crystal	symmetry	method	remark	calculated energy band gap [eV]	expt.
NiInCr4S8	F-43m	r2SCAN	-	0.74	-
praseodymium orthophosphate (PrPO4)	P21/c	r2SCAN	4f levels left out	6.30	-
BaSn2O2(OH)2	P21/m	r2SCAN+rVV10	-	2.20	-
La2Hf2O5Se2	I4/mmm	r2SCAN	-	2.27	-
PbTa2V2O11	R-3m	r2SCAN	-	3.10	PbTa2V2O11 (Cm): band gap = 2.24 eV (powder, UV-vis diffuse reflectance)
Ag2HgSnTe2Se2	C2	r2SCAN+rVV10	-	0.12	-
indium monotelluride (InTe)	P63/mmc	r2SCAN+rVV10	-	0.67	InTe (P63/mmc): band gap = 1.8 eV (film, 2 layers, scanning tunnelling spectroscopy)
MnTi2GeO6	R3	r2SCAN+U	-	1.66	-
CrB-type YGe	-	r2SCAN	-	0.00	band gap = 0 eV (metallic, no gap)
SrAg2SiSe3S	P1	r2SCAN+rVV10	-	0.65	-
Cs2Rb3KI6	C2/m	r2SCAN+rVV10	-	4.41	-
KPuO2(CO3)	P63/mmc	r2SCAN	-	2.12	-
Ba4Ta2O9	P63/m	r2SCAN	-	4.59	-
NdBi2O4Br	P4/mmm	r2SCAN	4f levels left out	1.66	-
SrIr2As2	I4/mmm	r2SCAN	-	0.00	-
gadolinium fluoride sulfate (Gd(SO4)F)	Pnma	r2SCAN	-	5.05	-
Sr2MgP2	Cmc21	r2SCAN+rVV10	-	1.61	-
orthorhombic perovskite NaOsO3	-	r2SCAN	-	0.59	band gap = 0.1 eV (extrapolated to 0 K, by optical conductivity)
SmPtP	P-6m2	r2SCAN	4f levels left out	0.00	-
CuPdP2O7	C2/c	r2SCAN	-	1.02	-
LaAuS2	Pnnm	r2SCAN+rVV10	-	1.82	-
LaAgSnTe3	P21/m	r2SCAN+rVV10	-	0.96	-
Na3TiCl6	P21/c	r2SCAN+U	-	1.73	-
ZrP2Se6	R3	r2SCAN+rVV10	-	1.76	-
Ca2Bi2O7	Imma	r2SCAN	-	1.00	-
Zn2AlCr3S8	R-3m	r2SCAN	-	1.80	-
ZnAl2Se4	I-4	r2SCAN	-	2.87	band gap = 3.5 eV (single crystal, 298 K)
cubic perovskite RbHgF3	-	r2SCAN	-	1.13	-
HgZnSe2	Pna21	r2SCAN+rVV10	-	0.52	-
SrSi7N10	Pc	r2SCAN	-	4.55	-
NdBO3	P-1	r2SCAN	4f levels left out	5.64	-
MnI2	P-3m1	r2SCAN+U+rVV10	-	2.82	MnI2 (P-3m1): band gap = 4.4 eV (film, 1 layer, scanning tunnelling microscopy and spectroscopy)